CoNiPd2Si8 [Pmmm, no. 47] by SevenNet-0 (machine-learned potential) → highest zone-centre vibration of the computed cell 369.6 cm⁻¹, energy of mixing from CoNi3Si8 and CoPd3Si8 in the Pmmm structure 7.526 meV/atom
ScYAlN3 [P3m1, no. 156], Pb atom occupying an Y lattice site, 1-in-4 replacement by hybrid DFT (HSE06) (remark: doubtful: the moment doesn't fit the electron count, so bands are partly filled on this k-mesh) → calculated widest gap near the Fermi level 0.424 eV, calculated gap between filled and empty levels 0.000 eV, net spin moment of the cell 0.748 μB, largest spin moment on one atom 0.137 μB
ScNbSi2 [Pmc21], (010) surface, 10.4 Å film by MACE-MPA-0 (machine-learned potential) → surface energy 1.9 J/m²
MgLi2In [I4/mmm, no. 139] by DFT (PBE) → volume 19 Å³ per atom
PdNb2S6 [C2/m, no. 12], isolated sheet, 1L nanosheet by DFT (LDA) → work function 5.8 eV
AuIn(110) [P4/mmm, no. 123], thickness t = 13.4 Å by PBE+rVV10L (remark: doubtful: it includes the strain energy of another functional's geometry) → surface energy 0.6 J/m²
ordered In0.5Al0.5P0.5As0.5 [Pm, no. 6], Pb atom occupying an In lattice site (site 2 of 3), 1-in-6 replacement by DFT (PBEsol) → substitution energy 1.4 eV
BaSrMnSnO6 [P3m1, no. 156] by SevenNet-l3i5 (machine-learned potential) (remark: doubtful: the cell and its end members may not have kept one structure) → energy of mixing from Ba2MnSnO6 and Sr2MnSnO6 in the P-3m1 structure 5.085 meV/atom
Ge2SbAuTe5 [P3m1, no. 156], Cd atom occupying a Sb lattice site, 1-in-4 replacement by rev-vdW-DF2 → substitution energy -0.4 eV
ordered ScGa0.5Al0.5O3 [Cm, no. 8], Mg atom occupying a Sc lattice site (4-fold site), 25% Mg doping by B3LYP → calculated widest gap near the Fermi level 3.059 eV, calculated gap between filled and empty levels 1.867 eV, net spin moment of the cell 1 μB, largest spin moment on one atom 0.666 μB
HfWTi2O8 [Cmm2, no. 35], Bi atom occupying a Ti lattice site (site 2 of 2), 1-in-4 replacement by DFT (PBEsol) → lattice constant a 6.749 Å, lattice constant b 6.767 Å, lattice constant c 6.199 Å, mean distance from the doped site to its 6 nearest neighbours 2.281 Å, change in volume per atom 5.955 %
Pt2Mo-type VNi2 [Immm], (001) surface, 7.5 Å film by DFT (PBEsol) → density of states within about 0.2 eV of the Fermi level 1.421 states/eV per atom
Cd2ZnS2Se [P3m1], As substituting for S (next to 3 Cd and 1 Zn), 25% As by PBE0 (remark: doubtful: the step to a band edge, which was taken from another method's bands, may not hold here) → calculated gap between filled and empty levels 0.000 eV
CsAg4Se3 [P4/mmm, no. 123], Cl atom occupying a Se lattice site (4-fold site), 1-in-12 replacement by SevenNet-0 (machine-learned potential) → substitution energy -1.4 eV
KSn2Cl5 [I4/mcm, no. 140], In atom occupying a Sn lattice site, 25% In doping by LAK → calculated widest gap near the Fermi level 1.713 eV, calculated gap between filled and empty levels 1.013 eV
Cd3PbSe4 [Pm-3m, no. 221] by PET-OMAD-S (machine-learned potential) → volume 24 Å³ per atom
nickel (Ni) [Fm-3m, no. 225] by MEAM (force field) → shear modulus (Hill average) 93.11 GPa, Young's modulus (Hill average) 239.8 GPa, elastic constant C11 261.7 GPa, elastic constant C12 151.1 GPa, elastic constant C44 132.0 GPa; vs measured: shear modulus 75.8 GPa (fcc), Young's modulus 210 GPa (fcc), C11 246.5 GPa (cubic, single crystal, 298 K), C12 147.3 GPa (fcc), C44 131.7 GPa (0 K)
MgSiO3 [C2/m] by WC (remark: doubtful) → hole mass (harmonic mean over directions) 8.059 m_e
gallium antimonide (GaSb) [Pa-3, no. 205], (001)-oriented surface, thickness t = 3.8 Å by PET-OMat-S (machine-learned potential) → surface energy 0.3 J/m²
rocksalt magnesium selenide(001), thickness t = 8.2 Å by DFT (PBEsol) → calculated smallest direct gap 2.277 eV; vs measured: bulk MgSe (zinc blende, F-43m): band gap 4.05 eV (300 K)
AuCuSn2(010) [Imm2, no. 44], thickness t = 5.3 Å by DFT (PBE) → density of states within about 0.2 eV of the Fermi level 0.588 states/eV per atom
CrSnO4(100) [Cmmm, no. 65], thickness t = 9.8 Å by DFT (PBEsol) → largest spin moment on one atom 2.233 μB
Sn3PtS8 [R-3m] by PET-OMat-S (machine-learned potential) → formation energy -0.4 eV per atom
ordered TiSi0.5Ge0.5 [C2/m, no. 12] by DFT (PBEsol) → density of states within about 0.2 eV of the Fermi level 0.512 states/eV per atom, mean Fermi velocity 3.534 10⁵ m/s
ordered ZnS0.4Se0.4Te0.2(100) [Imm2, no. 44], thickness t = 8.0 Å by DFT (PBEsol) → ionization energy 5.2 eV
tantalum pentoxide (Ta2O5) [Pmmn, no. 59], Hf atom occupying a Ta lattice site, 12.5% Hf doping by HSEsol (remark: doubtful) → net spin moment of the cell 0.500 μB, largest spin moment on one atom 0.119 μB
InGaAlAs3 [P3m1, no. 156], neutral In-on-Al antisite, 24 atoms per supercell by hybrid DFT (HSE06) → calculated widest gap near the Fermi level 0.999 eV, calculated gap between filled and empty levels 0.999 eV
yttrium niobate (YNbO4) [P2/c, no. 13], (001)-oriented surface, thickness t = 7.9 Å by PBE0@PBE → electron affinity 2.5 eV
rock-salt ScS [Fm-3m] by DFT (PBE) (remark: doubtful: it includes the strain energy of another functional's geometry) → formation energy -1.9 eV per atom; vs measured: formation enthalpy -413 kJ/mol (powder, 298 K, mass-loss Knudsen effusion)
ordered W0.5Mo0.5Se2 [Pmma, no. 51], isolated sheet, 2 ML by HSE06@PBE → calculated band gap 1.6 eV; vs measured: W0.5Mo0.5Se2 (monolayer, P63/mmc): optical gap 1.65 eV (monolayer, 12 K, photoluminescence)
Hf4Zr4C3N5 [P1, no. 1], neutral Zr vacancy (site 2 of 4), supercell size: 32 atoms, reference: pure elements by DFT (PBEsol) → formation energy 4.9 eV
InBN2 [P3m1, no. 156] by TPSS → volume 11 Å³ per atom